Simulation summary

At the HSE06 level, Sr2TiN2Br2 in I4/mmm (P = 10 GPa) shows a calculated E_gap of 1.05 eV.
According to SCAN, TaTiW2 in Pmmm has a calculated E_gap of 0.00 eV.
According to HSE06@PBE, SnGa4Se7 in Pc (-1% [001] uniaxial strain) has a calculated E_gap of 2.44 eV. Experimentally, unstrained SnGa4Se7 (Pc) has a band gap of 2.55 eV.
At the r2SCAN+rVV10 level, Cs2IrCl6 in Fm-3m shows a calculated E_gap of 0.00 eV.